{"compound": "titanium hafnium niobium silicide TiHf2NbSi4", "space_group": "Pmmm, orthorhombic", "method": "PET-OMat-S (machine-learned potential)", "volume [Å³ per atom]": 17}
{"compound": "B2 cesium chloride", "system": "+0.75% (001) biaxial strain", "method": "PBEsol", "volume [Å³ per atom]": 34, "measured": "unstrained CsCl (Pm-3m): volume = 35.04 Å³/atom (diffraction)"}
{"compound": "Ti-V-Al compound TiVAl2", "space_group": "P4/mmm, tetragonal", "method": "PBE", "volume [Å³ per atom]": 15}
{"compound": "SnCdSSe", "space_group": "Pm, monoclinic", "method": "rev-vdW-DF2", "volume [Å³ per atom]": 24}